Experiment gives WZnSrBaO6 (Fm-3m) a band gap of 3.5 eV (powder, 295 K, diffuse reflectance). rSCAN gives WZnSrBaO6 in F-43m, no. 216 a computed E_g of 3.06 eV.
HSE06@PBE predicts that a two-dimensional crystal of molybdenum(IV) selenide has a computed E_g of 1.94 eV.
DFT (r2SCAN) gives LiNaCl2 in P4/mmm, no. 123 a computed E_g of 6.43 eV.
In experiments on bulk TiSi (Pnma), the band gap is 0 eV (metallic, no gap). DFT (LDA) predicts that titanium monosilicide (100) in Cmmm, no. 65 (t_film = 7.2 Å) has a computed E_g of 0.00 eV.
RPBE gives NbYSi4 (010) in Amm2, no. 38 (t_film = 7.3 Å) a computed E_g of 0.00 eV.
RPBE gives a (100)-oriented slab of tantalum monoarsenide (~9 Å thick, outermost As replaced by Ge) a computed E_g of 0.00 eV.
In the lab, bulk CsCl (Pm-3m) shows a band gap of 8.3 eV. hybrid DFT (HSE06) predicts that the (001) surface of rock-salt CsCl in Fm-3m (3.5 Å film) has a computed E_g of 5.45 eV.
HSE03 gives Ga2InAs3 in Imm2, no. 44 a computed E_g of 0.73 eV.
When Si0.5Ge0.5 (alloy, amorphous) is measured, the optical gap is 1.43 eV (film, hydrogenated a-Si,Ge:H, about 50 at.% Ge, magnetron sputtered, Tauc plot). DFT (r2SCAN) gives SiGe in P-6m2, no. 187 a computed E_g of 0.56 eV.
hybrid DFT (HSE06) gives BiSbI6 in R3 a computed E_g of 2.75 eV.
DFT (r2SCAN) predicts that CrMoC2 (10-10) in P-3m1, no. 164 (t_film = 7.3 Å) (remark: doubtful) has a computed E_g of 0.00 eV.
HSE06@PBE predicts that Zn2SSe (11-20) in R3m, no. 160 (t_film = 7.8 Å) has a computed E_g of 3.26 eV.
HSEsol gives the (111) surface plane of K2PtCl6-type rubidium hexachlorotitanate(IV) (t_film = 11.8 Å) a computed E_g of 3.54 eV.
PBE0@PBE gives a two-dimensional crystal of GaAlCl6 in C2, no. 5 (number of layers: 2) a computed E_g of 6.03 eV.
PBE+D3 gives a (110)-oriented slab of aluminium nitride (~9 Å thick, outermost Al replaced by Ga) a computed E_g of 0.40 eV.
hybrid DFT (HSE06) predicts that Bi3SbTe6 in Cm, no. 8 has a computed E_g of 0.42 eV.
Experiment gives BN (R3m) an optical gap of 6.15 eV (film, 1 layer, 4 K, deep-UV reflectance contrast). HSE06@PBE predicts that a two-dimensional crystal of rhombohedral boron nitride (number of layers: 2) has a computed E_g of 5.72 eV.
DFT (PBEsol) gives a two-dimensional crystal of Sn4S5Se3 a computed E_g of 0.83 eV.
HSEsol predicts that W2S3Se in Pmc21 has a computed E_g of 1.34 eV.
DFT (LDA) predicts that a two-dimensional crystal of SnNbS2Se2 in P2/m, no. 10 (thickness 1 layer) has a computed E_g of 0.00 eV.
PBE+D3(BJ) predicts that Hf3ZrS4Se4 in P3m1 has a computed E_g of 0.49 eV.
HSE06@PBE gives GaBN2 in R3m, no. 160 a computed E_g of 4.12 eV.
HSEsol predicts that a two-dimensional crystal of PtSnSe4 in C2/m, no. 12 (thickness 1 layer) has a computed E_g of 1.48 eV.
DFT (PBE) gives HfNbCrN3 in P3m1 a computed E_g of 0.18 eV.
In experiments on CaCl2 (Pnnm), the band gap is 10.5 eV (single crystal, XPS and quantum yield). hybrid DFT (HSE06) predicts that orthorhombic CaCl2 in Pnnm has a computed E_g of 6.98 eV.
DFT (PBEsol) predicts that GaBAsSb (11-20) in R3m, no. 160 (t_film = 3.8 Å) has a computed E_g of 1.06 eV.
DFT (LDA) gives Al2Ga2PAs3 (11-20) in R3m, no. 160 (t_film = 5.9 Å) a computed E_g of 0.20 eV.
HSE06@PBE gives LaGe2TaO8 in I-4m2, no. 119 a computed E_g of 4.83 eV.
hybrid DFT (HSE06) gives PbSi3GeC5 in R3m, no. 160 a computed E_g of 0.86 eV.
HSE06@PBE predicts that a two-dimensional crystal of Sn4TeSSe2 has a computed E_g of 0.72 eV.
Measurements on In2O3 (bixbyite) find an optical gap of 3.7 eV (onset of strong direct absorption, not the fundamental gap, optical absorption). mBJ gives In2O3 in Pbcn a computed E_g of 2.62 eV.
HSE06@PBE gives barium zinc oxide in P3121, no. 152 a computed E_g of 4.04 eV.